Computed values

| crystal | space group | system | theory | remark | result | measured |
|---|---|---|---|---|---|---|
| In4SSe | C2/m | +2% biaxial strain in the (001) plane | DFT-PBEsol | without LO-TO splitting | top zone-centre optical mode 182 cm-1 | - |
| MgAg2PbS4 | P-42m | - | DFT-PBEsol | - | elastic constant C33 68.06 GPa; elastic constant C44 20.20 GPa; Poisson's ratio (Voigt–Reuss–Hill average) 0.393; polycrystalline longitudinal elastic wave velocity vl 3.902 km s⁻¹; transverse wave speed cT in a polycrystalline solid 1.641 km s⁻¹; θD from elastic constants 191.6 K | - |
| 1T-SnSe2 | - | - | r²SCAN+D3(BJ) | doubtful: two programs disagree under rVV10 | average κL at room temperature 6.950 W/mK; κL along the c axis at room temperature 1.345 W/mK; mean phonon thermal conductivity κph at room temperature, excluding phonon-isotope scattering 7.083 W/mK | thermal conductivity 6.9 W/(m K) (single crystal, in the basal plane, 300 K, laser flash), thermal conductivity 0.9 W/(m K) (single crystal, along c, 300 K, laser flash) |
| Cs2Ag2SeTe | P-6m2 | on the lattice of Rb2Ag2SeTe | DFT-r2SCAN | without LO-TO splitting | top zone-centre optical mode 160 cm-1 | - |
| Ba3Au2Hg2As4 | P-3m1 | - | DFT-HSE06 | - | G_Hill 27.55 GPa; E_VRH 70.27 GPa; elastic constant C11 114.1 GPa; elastic constant C12 37.09 GPa; elastic constant C13 25.89 GPa; elastic constant C33 75.88 GPa | - |
| Sc2HfIn | P4/mmm | - | DFT (LDA) | - | DOS within ~0.4 eV of EF 0.943 states/eV per atom | - |
| ordered ZnSi0.75Ge0.25N2 | P1 | - | DFT-PBEsol | - | transverse wave speed cT in a polycrystalline solid 4.643 km s⁻¹; θD from elastic constants 701.8 K | - |
| Al2CO | P-4m2 | - | AFQMC | - | atomisation energy per atom 5.799 eV atom⁻¹ | - |
| ZnNb2B6 | P6/mmm | - | DFT-PBEsol | - | DOS within ~0.2 eV of EF 0.189 states/eV per atom; G_Hill 179.8 GPa; E_VRH 439.0 GPa; elastic constant C11 555.0 GPa; elastic constant C12 138.1 GPa; elastic constant C13 137.9 GPa | - |
| Zn2GeSiN4 | I-4 | - | mBJ | - | me* 0.30 m₀ | - |
| LuOsSi3 | I4mm | - | HSEsol+SOC | - | volume 16.5 A^3/atom | - |
| GaAlNP | P3m1 | [11-20] axis strained by -2.25%, remaining dimensions unchanged | DFT-HSE06 | - | calculated band gap Eg 0.00 eV | - |
| RuWO4 | I4_1md | - | DFT-PBEsol | - | wavenumber of the lowest-lying optical phonon at the Brillouin zone centre (negative if imaginary) 137.6 cm-1 | - |
| V3Zn | Cmmm | - | DFT-PBEsol | - | wavenumber of the lowest-lying optical phonon at the Brillouin zone centre (negative if imaginary) 88.32 cm-1; e-ph coupling constant 0.583; electron mean free path at room temperature 3.558 nm | - |
| Cd6Te5Se | P31m | - | DFT (LDA) | doubtful: it includes the strain energy of another functional's geometry | formation energy per atom -0.36 eV atom⁻¹ | - |
| In3Se2S2 | C2/m | (001) plane strained biaxially by -4.5% | r²SCAN+D3(BJ) | - | calculated band gap Eg 0.00 eV | - |
| wurtzite MgTe | - | - | LAK | - | calculated minimum direct band gap 3.225 eV | band gap 3.49 eV (β, wurtzite, direct) |
| NiAl4 | I4/mmm | - | DFT-PBEsol | - | bulk elastic modulus 103 GPa | - |
| HfNbRuZn | I4/mmm | - | OFR2 | - | formation energy per atom -0.25 eV atom⁻¹ | - |
| BaSr2Te3 | P-3m1 | - | DFT (LDA) | - | calculated band gap Eg 1.56 eV | - |
| ordered CdS0.5Se0.5 | I4_1/amd | under biaxial strain of +1.5% in the (001) plane, other dimensions fixed | DFT-r2SCAN | - | E(ε) − E(0) 5.029 meV atom⁻¹; mean in-plane stress (negative in compression) 2.372 GPa | - |
| Ba2FeSbO6 | Fm-3m | - | PET-OMat-S (machine-learned potential) | not the ground state | G_Hill 75.80 GPa; E_VRH 191.6 GPa; elastic constant C11 205.2 GPa; elastic constant C12 100.5 GPa; elastic constant C44 97.14 GPa; Poisson's ratio (Voigt–Reuss–Hill average) 0.264 | - |
| BaMn2Bi2 | I4/mmm | P = 1.5 GPa | DFT-r2SCAN | - | ΔV/V -3.656 % | - |
| VRu2Zn | P4/mmm | - | DFT-HSE06 | - | bulk elastic modulus 238 GPa | - |